{"formula": "NaSrSb", "sg": "P6_3/mmc", "case": "+0.5% uniaxial deformation along [1-100]", "xc": "AM05", "average volume per atom [Å³/atom]": 31.3}
{"formula": "Ca2PdAu3In2", "sg": "P3m1", "case": "at a pressure of 2 GPa", "xc": "r²SCAN+SOC", "average volume per atom [Å³/atom]": 21.1}
{"formula": "cadmium(II) sulfide (CdS)", "sg": "P3m1", "xc": "LDA", "average volume per atom [Å³/atom]": 23.7, "observed": "CdS (F-43m): volume = 24.81 Å³/atom (diffraction)"}
{"formula": "TiMn2P2", "sg": "I4/mmm", "xc": "BLYP", "average volume per atom [Å³/atom]": 13.3}
{"formula": "Li2BaGeO4", "sg": "I-42m", "xc": "MACE-MPA-0 (machine-learned potential)", "average volume per atom [Å³/atom]": 13.5}
{"formula": "YCu4Al2", "sg": "I4/mmm", "xc": "PBEsol", "average volume per atom [Å³/atom]": 14.6}
{"formula": "AlB4N5", "sg": "I-4", "case": "-1.5% uniaxial deformation along [001]", "xc": "PET-MAD-S 1.6 (machine-learned potential)", "average volume per atom [Å³/atom]": 6.6}
{"formula": "MoBiF6", "sg": "R-3", "xc": "PBEsol", "average volume per atom [Å³/atom]": 16.7}